crystal  symmetry  case  functional  result  experimental value
wurtzite CdS  P63mc, hexagonal  -  PET-OMAD-S (machine-learned potential)  average volume per atom 24.8 Å^3/atom  volume = 25.12 Å³/atom (diffraction)
CdCN2  R-3m  at 10 GPa  PBEsol  lattice constant a 3.381 angstrom; c lattice constant 14.52 angstrom; ρ 5.285 g cm⁻³; mean NN distance 1.492 angstrom; shortest center-to-vertex distance in the N coordination polyhedron 1.227 angstrom; maximum distance from N to its first-shell neighbors 1.227 angstrom  CdCN2 (R-3m) at ambient pressure: a = 3.532, c = 14.555 Å (diffraction)